BiNa3O4 (No. 13) was studied in LAK (remark: doubtful: it includes the strain energy of another functional's geometry), where its heat of formation equals -1.6 eV atom⁻¹. When BiNa3O4 (P2/c) is measured, the formation enthalpy is -288 kcal/mol (298 K). InAlO3 (No. 161) was studied in DFT-LDA, where its heat of formation equals -2.7 eV atom⁻¹. Ge3ZnO4 (No. 65) was studied in MACE-MPA-0 (machine-learned potential), where its heat of formation equals -0.9 eV atom⁻¹. KNa2AuO2 (Pnnm) was studied in GGA-PBE, where its heat of formation equals -1.1 eV atom⁻¹. Within SevenNet-0 (machine-learned potential), Ga3NO3 (No. 176) is found to have a heat of formation of -1.4 eV atom⁻¹. Ti2HfCN2 (I4/mmm) was studied in PW91 (remark: doubtful: it includes the strain energy of another functional's geometry), where its heat of formation equals -1.5 eV atom⁻¹. WTl2Cl6 (No. 225) was studied in PET-OMAD-S (machine-learned potential), where its heat of formation equals -0.9 eV atom⁻¹. AlIn2PAs2 (No. 8) was studied in r²SCAN (remark: doubtful: it includes the strain energy of another functional's geometry), where its heat of formation equals -0.5 eV atom⁻¹. Within r²SCAN+rVV10, MoP2 (No. 36) (remark: doubtful: it includes the strain energy of another functional's geometry) is found to have a heat of formation of -0.6 eV atom⁻¹. Within GGA-PBEsol, MnFeS2O8 (C2/m) (remark: doubtful: it includes the strain energy of another functional's geometry) is found to have a heat of formation of -1.3 eV atom⁻¹. Within MACE-MPA-0+D3(BJ) (machine-learned potential), ordered In0.5Ga0.5Se (No. 164) is found to have a heat of formation of -0.5 eV atom⁻¹. YCI (No. 12) was studied in DFT-LDA, where its heat of formation equals -1.1 eV atom⁻¹. Within PET-OMat-S+D3(BJ) (machine-learned potential), ordered In0.8Ga0.2P0.8As0.2 (No. 8) is found to have a heat of formation of -0.2 eV atom⁻¹. Within DFT-LDA, MoTaS2Se2 (No. 8) (remark: doubtful: it includes the strain energy of another functional's geometry) is found to have a heat of formation of -1.0 eV atom⁻¹. Within BLYP+D3(BJ), In2SeS (R3m) is found to have a heat of formation of -0.6 eV atom⁻¹. Within PBEsol+D3(BJ), Ga4Al2Se3S3 (No. 8) (remark: doubtful: it includes the strain energy of another functional's geometry) is found to have a heat of formation of -0.7 eV atom⁻¹. Within PET-OMat-S (machine-learned potential), a 2D sheet of In6Se3Te2S (No. 8) (1 layer) (remark: doubtful: it includes the strain energy of another functional's geometry) is found to have a heat of formation of -0.5 eV atom⁻¹. NiCoSi4 (No. 123) was studied in DFT-LDA (remark: doubtful: it includes the strain energy of another functional's geometry), where its heat of formation equals -0.5 eV atom⁻¹. Within r²SCAN+D3(BJ), BiSbSe2Te (No. 160) is found to have a heat of formation of -0.3 eV atom⁻¹. Within PET-MAD-S 1.6 (machine-learned potential), SnPtS2Se2 (Imm2) is found to have a heat of formation of -0.5 eV atom⁻¹. TiLaSi2 (No. 31) was studied in GGA-PBE, where its heat of formation equals -0.6 eV atom⁻¹. GeSb2Se4 (No. 160) was studied in DFT-LDA, where its heat of formation equals -0.2 eV atom⁻¹. CoFeSi4 (No. 166) was studied in GGA-PBEsol (remark: doubtful: it includes the strain energy of another functional's geometry), where its heat of formation equals -0.5 eV atom⁻¹. Within SevenNet-l3i5 (machine-learned potential), GeBi2Te4 (No. 166) (remark: doubtful: it includes the strain energy of another functional's geometry) is found to have a heat of formation of -0.2 eV atom⁻¹. As measured, it has a formation enthalpy of -149.8 kJ/mol (powder, 298 K, EMF of concentration cells).